Computed values

When cesium potassium selenide (Cs₃KSe₆) in Cm, no. 8 is calculated with LDA, the volume is 32.1 Å³/atom.

We ran MACE-MPA-0 (machine-learned potential) on sodium yttrium oxide (NaYO₂) in R3̄m, no. 166 and found that its volume is 14.3 Å³/atom. Experiment gives NaYO2 (C2/c) a volume of 13.62 Å³/atom (diffraction).

We ran GGA-PBE on a (112̄0)-oriented surface of HgIn intermetallic in R3̄m, no. 166 (11.1 Å film) and found that its workfunction is 3.83 eV.

We ran SevenNet-l3i5 (machine-learned potential) on a nanosheet of WMoTe₃S and found that its enthalpy of mixing from the two-dimensional end members WMoTe₄ and WMoS₄ of the same structure type is 46.07 meV atom⁻¹.

When substitutional Zn on the Al site (ZnAl) in lutetium gallium aluminum oxide (LuGa₂AlO₆) in R3, no. 146 (1 in 4) is calculated with LDA+U, the net spin magnetization integrated over the cell is 0.999 Bohr magnetons and the maximum site-projected spin moment is 0.077 Bohr magnetons.

When substitutional Rb on the Ba site (RbBa) in cubic BaRuO₃ (1 in 7) is calculated with GGA-PBEsol, the substitutional energy is 3.12 eV.

We ran GGA-PBEsol on a neutral vacant Al site (VAl) in zinc indium aluminum oxide (ZnInAlO₄) in R3m, no. 160 (49-atom cell, from the pure elements) (remark: doubtful: it includes the strain energy of another functional's geometry) and found that its energy of formation is 11.00 eV.

When hafnium titanium selenide (HfTiSe₄) in I4₁/amd, no. 141 is calculated with LDA, the calculated energy band gap is 0.72 eV.

We ran GGA-PBE on gadolinium lutetium scandium oxide (Gd₄LuSc₃O₁₂) in P1̄, no. 2 and found that its magnetic moment is 1.40 μB per atom.

When IrPd2NiSi2 in P3m1 is calculated with GGA-PBEsol, the ΔEf is -0.53 eV/atom.

When a (0001)-oriented surface of CoNi₂ intermetallic in P3̄m1, no. 164 (12.0 Å film) is calculated with SevenNet-0 (machine-learned potential), the surface energy γ is 1.59 J/m^2.

When a (112̄0)-oriented surface of TiNbCN in R3m, no. 160 (7.6 Å film) is calculated with GGA-PBEsol (remark: doubtful), the electronic DOS in a window of about ±0.2 eV centered on the Fermi energy is 0.439 states/eV per atom.

When GePb₃C₃Sn in Pmm2, no. 25 is calculated with MACE-MPA-0 (machine-learned potential), the volume is 20.7 Å³/atom.

We ran PBE+D3(BJ) on a nanosheet of ZrGeTe₄ in Cmc2₁, no. 36 (2 layers) and found that its calculated min. direct gap is 0.513 eV.

When substitutional Bi on the Te site (BiTe) in a sheet of HfSTe (8.33% Bi) is calculated with GGA-PBE (remark: doubtful), the workfunction is 4.75 eV.

When a nanosheet of titanium sulfide (TiS₃) in P2₁/m, no. 11 (1 layer) is calculated with CHGNet 0.3.0+D3(BJ) (machine-learned potential), the cleavage energy Ecl is 0.44 J/m^2.

We ran LDA on niobium manganese phosphide (NbMnP) in Pnma, no. 62 and found that its calculated energy band gap is 0.00 eV.

We ran PET-MAD-S 1.6 (machine-learned potential) on TaVN2 in P3m1 and found that its volume is 11.7 Å³/atom.

We ran GGA-PBEsol on substitutional Mg on the Si site (MgSi) (site 1 of 15) in GeSi₁₅ in P3m1, no. 156 (1 in 45) (remark: doubtful: the moment doesn't fit the electron count, so bands are partly filled on this k-mesh) and found that its net spin magnetization integrated over the cell is 0.500 Bohr magnetons and its maximum site-projected spin moment is 0.044 Bohr magnetons.

We ran PBE+D3(BJ) on As substituting for Te in WHfS2Te2 in P-6m2 (1 in 8) and found that its a-axis length is 3.489 Å, its c-axis length is 12.62 Å, its average distance from the impurity site to the 3 nearest atoms is 2.536 Å and its atomic volume change ΔΩ/Ω0 is -1.672 %.

When Nb₂Br₅Cl₃ in Cm, no. 8 is calculated with vdW-DF-cx, the average electron effective mass is 1.53 mₑ.

We ran r²SCAN on a (010)-oriented surface of Pt₂NiCd intermetallic in C2/m, no. 12 (8.3 Å film) and found that its electronic DOS in a window of about ±0.2 eV centered on the Fermi energy is 1.352 states/eV per atom.

When NaLiS2 in C2/m is calculated with LDA (remark: doubtful: it includes the strain energy of another functional's geometry), the ΔEf is -1.05 eV/atom.

When a (010)-oriented surface of magnesium zinc oxide (MgZnO₂) in Cm, no. 8 (8.1 Å film) is calculated with HSE03, the calculated min. direct gap is 3.518 eV. Experimentally, MgZnO2 (alloy, P63mc) has a band gap of 4.5 eV (film).